- ZnS (P63mc): DFT (r2SCAN) unit cell dimension a 3.811 angstrom, cell length c 49.79 angstrom, mass per unit volume 4.135 g cm⁻³, mean nearest-neighbor separation 2.333 angstrom, shortest Zn–X distance (X any atom) 2.333 angstrom [experiment: a = 3.82, c = 50.08 Å (16-layer polytype, diffraction); ZnS (wurtzite, P63mc): density = 4.09 g/cm³ (natural mineral)]